Computed values

SrMgIrGa (No. 160) / MACE-MPA-0 (machine-learned potential) / volume: 23.9 Å³/atom
Bi2S3 (R-3c), +1.6% uniaxial strain along [0001] / GGA-PBEsol / volume: 27.3 Å³/atom; vs lab value: unstrained Bi2S3 (Pnma): volume = 25.11 Å³/atom (diffraction)
CaCu2In (No. 225) / r2SCAN-L / volume: 18.5 Å³/atom
Hf2VMo2 (No. 166), +1.2% uniaxial strain along [11-20] / GGA-PBEsol / volume: 16.9 Å³/atom
HfZr3Pd2 (No. 99) / WC / volume: 19.3 Å³/atom
Ge4S5O3 (No. 1) / WC / volume: 20.5 Å³/atom
L10 FePt (No. 123) / vdW-DF-cx / volume: 13.6 Å³/atom; vs lab value: volume = 13.70 Å³/atom (diffraction)
FeRuRh10 (No. 12) / HSE (remark: not the ground state; doubtful) / volume: 13.5 Å³/atom
MgCdSSe (No. 186) / GGA-PBEsol / volume: 25.3 Å³/atom
SrAg5Ga (No. 119) / r²SCAN / volume: 19.9 Å³/atom
NiAsS (No. 31) / SevenNet-l3i5 (machine-learned potential) / volume: 15.9 Å³/atom; vs lab value: NiAsS (P213): volume = 15.28 Å³/atom (diffraction)
LiMgHgBi (F-43m) / HSE / volume: 22.9 Å³/atom